First-principles data

ScInN2 (space group R-3m), -1% biaxial strain in the (0001) plane by r2SCAN → cell volume per atom 11.8 Å³/atom
Ti2AlCuO6 (space group R3), uniaxial strain ∥ [1-100]: -2% by PBE → cell volume per atom 10.0 Å³/atom
InGa4N5 (space group R-3m) by PET-OMat-S (machine-learned potential) → cell volume per atom 10.4 Å³/atom
Nb2SnS (space group Imm2) by PBEsol → cell volume per atom 18.0 Å³/atom
titanium(I) fluoride (TiF) (space group P42/mmc), at a pressure of 10 GPa by LDA → cell volume per atom 12.0 Å³/atom
NbTa5N6 (space group R3), at a pressure of 6 GPa by PET-OMAD-S (machine-learned potential) → cell volume per atom 12.5 Å³/atom
Mo2W (space group Fmmm) by r2SCAN → cell volume per atom 15.8 Å³/atom
TiSSe (space group P-6m2), P-6m2 order with 0% unlike pairs by PBE+D3(BJ) → cell volume per atom 19.6 Å³/atom
AlZnScO4 (space group R3m), under biaxial strain of -2% in the (0001) plane by rigid-ion Morse (force field) → cell volume per atom 10.4 Å³/atom
zinc-blende gallium(III) antimonide (space group F-43m), uniaxial strain ∥ [001]: +0.8% by PET-OMat-S (machine-learned potential) → cell volume per atom 30.1 Å³/atom
SnGeC12 (space group R3m) by PBEsol → cell volume per atom 7.7 Å³/atom
monoclinic caustic soda, under biaxial strain of +2% in the (001) plane by PBEsol → cell volume per atom 10.7 Å³/atom; vs expt.: unstrained NaOH (P21/m): volume = 10.98 Å³/atom (diffraction)
CdCu2SiSe4 (space group I-4), under biaxial strain of -1.2% in the (001) plane by PET-OMAD-S (machine-learned potential) → cell volume per atom 21.8 Å³/atom
NiPdGeSi (space group Pm) by SevenNet-0 (machine-learned potential) → cell volume per atom 14.3 Å³/atom
SiO2 (space group P6222) by PET-OMat-S (machine-learned potential) → cell volume per atom 14.0 Å³/atom; vs expt.: volume = 13.23 Å³/atom (diffraction)
PdAg4Cd2In (space group R-3m), at 4.5 GPa by PET-OMat-S (machine-learned potential) → cell volume per atom 18.0 Å³/atom
Al2O3 (space group R3m) by PET-OMAD-S (machine-learned potential) → cell volume per atom 9.1 Å³/atom; vs expt.: Al2O3 (R-3c): volume = 8.47 Å³/atom (diffraction)
PdTi2ZrSi4 (space group Pm), under biaxial strain of +1% in the (010) plane by PBEsol → cell volume per atom 15.4 Å³/atom
CoFe (space group P-3m1) by MACE-MPA-0 (machine-learned potential) → cell volume per atom 11.8 Å³/atom; vs expt.: CoFe (Pm-3m): volume = 11.66 Å³/atom (diffraction)
HfLuNO2 (space group Pmma) by r2SCAN → cell volume per atom 13.3 Å³/atom
TaLaSr2As4 (space group C2/m), uniaxial strain ∥ [010]: -0.5% by PBE → cell volume per atom 26.6 Å³/atom
SnRuPb2O6 (space group P4/mmm) by PBEsol → cell volume per atom 12.8 Å³/atom
cesium sodium lanthanum chloride (Cs2NaLaCl6) (space group P4/mmm), at a pressure of 8 GPa by MACE-MPA-0 (machine-learned potential) → cell volume per atom 27.5 Å³/atom
sphene (calcium titanosilicate) (space group C2/c), under biaxial strain of +1.5% in the (100) plane by PBEsol → cell volume per atom 11.8 Å³/atom; vs expt.: unstrained CaTiSiO5 (C2/c): volume = 11.43 Å³/atom (diffraction)